Computed values

Calculations on trigonal Ti₂Mo₃Ni (space group P3m1) (pressurized to 5 GPa) with PET-OMAD-S (machine-learned potential) yield a V/N of 15 Å^3/atom.

With DFT-PBE, we obtain for hcp Cu (space group P6₃/mmc) a calculated density of 8.722 g cm⁻³, an average nearest-neighbor distance of 2.576 Å, an a of 2.577 Å, a lattice parameter c of 4.206 Å and a mean distance d_avg of the 12 nearest atoms from the Cu site of 2.577 Å. As measured, Cu (fcc, Fm-3m) has a density of 8.92 g/cm³ (298 K).

Calculations on willemite-II Si₃N₄ with DFT (LDA) yield a V/N of 9 Å^3/atom. Experiment gives Si3N4 (P63/m) a volume of 10.39 Å³/atom (200 K, diffraction).

With DFT (LDA), we obtain for tetragonal Ti₄Co₅Ni (space group P4/mmm) a calculated band gap of 0.0 eV.

Calculations on monoclinic CdPTe₃ (space group C2/m) with optB88-vdW yield a V/N of 33 Å^3/atom.

With PBE+D3, we obtain for trigonal Na₄PNI₂ (space group P3m1) a D(E) averaged from about 0.2 eV below to about 0.2 eV above EF of 0.215 states/eV per atom.

With PET-OMAD-S (machine-learned potential), we obtain for rhombohedral In₆MoO₁₂ (space group R-3) a Hill-averaged shear modulus GH of 64.80 GPa, a Hill Young's modulus EH of 171.0 GPa, an elastic constant C11 of 230.1 GPa, an elastic constant C12 of 113.9 GPa, an elastic constant C13 of 116.0 GPa and an elastic constant C33 of 271.5 GPa.

Calculations on hexagonal WMoB₄ (space group P-6m2) with DFT-PBEsol yield a D(E) averaged from about 0.4 eV below to about 0.4 eV above EF of 0.285 states/eV per atom and an energy per atom referenced to the P-3m1-ordered phase with 14% unlike pairs of 1.332 meV atom⁻¹.

With DFT (LDA), we obtain for trigonal SnReS₃Se (space group P3m1) an electronic DOS g(EF) of 0.605 states/eV per atom, a spin polarization near the Fermi level of 27.99 % and a highest spin moment of any atom of 0.463 μB.

With DFT-PBEsol, we obtain for rhombohedral PbSnTe₂ (space group R-3m) (remark: doubtful: the gap is so narrow that the bands may be inverted) an average electron effective mass of 0.11 m_e.

Calculations on tetragonal TiGeSi₄N₈ (space group I-4) with GFN1-xTB (tight binding) yield an elastic constant C33 of 253.9 GPa, an elastic constant C44 of 97.56 GPa, a VRH Poisson's ratio of 0.315, a speed of sound (longitudinal, polycrystalline) of 8.613 km/s, an aggregate shear-wave velocity VS of 4.474 km/s and a ΘD (elastic) of 677.3 K.

Calculations on Ni2CuIn (space group Amm2) with PET-OMat-S (machine-learned potential) yield an incompressibility of 141 GPa.

Calculations on rhombohedral FeBr₃ (space group R-3) (ε_biax = -1.2% in the (0001) plane) with rVV10 yield a total magnetic moment per atom of 0.0 μB per atom.

With PBE+D3, we obtain for monoclinic MgZn₅O₆ (space group Cm) (uniaxial strain ∥ [100]: +2.4%, transverse dimensions constant) a calculated smallest direct gap of 1.186 eV.

With PBEsol+D3, we obtain for KRbAu2 (space group Fm-3m) (-2.4% biaxial strain in the (001) plane) a V/N of 28 Å^3/atom.

With DFT-PBE, we obtain for ScTaFeCo (space group P4mm) a formation energy per atom of -0.3 eV/atom.

With PET-MAD-S 1.6 (machine-learned potential), we obtain for orthorhombic BaSrF₂Cl₂ (space group Imma) (-0.5% uniaxial deformation along [010]) a V/N of 22 Å^3/atom.

With PET-MAD-S 1.6+D3(BJ) (machine-learned potential), we obtain for MoSTe (space group R3m) (-0.8% biaxial strain in the (0001) plane) a V/N of 21 Å^3/atom.

Calculations on NbMoGe2Si2 (space group Pm) (-0.75% biaxial strain in the (001) plane) with DFT-PBEsol yield a D(E) averaged from about 0.4 eV below to about 0.4 eV above EF of 0.323 states/eV per atom.

Calculations on tetragonal ScInN₂ (space group P4/mmm) with DFT-PBE (remark: doubtful) yield a one-third of the trace of the high-frequency dielectric tensor of 11.94.

With rSCAN, we obtain for TaNbC2 (space group C2/m) (remark: doubtful: it includes the strain energy of another functional's geometry) a formation energy per atom of -0.7 eV/atom.

With DFT-PBE, we obtain for hexagonal WVSe₂Te₂ (space group P-6m2) (keeping the WMoSe₂Te₂ lattice) a D(E) averaged from about 0.2 eV below to about 0.2 eV above EF of 0.348 states/eV per atom, a spin polarization near the Fermi level of -14.09 % and a highest spin moment of any atom of 0.684 μB.

With GW (G0W0 from PBEsol), we obtain for 2H-SiC a calculated band gap of 3.2 eV. Experimentally, it has a band gap of 3.2 eV (2H).

Calculations on trigonal Al₂NP (space group P3m1) (pressurized to 5 GPa) with DFT (r2SCAN) (remark: without LO-TO splitting) yield a top zone-centre optical mode of 777 cm-1.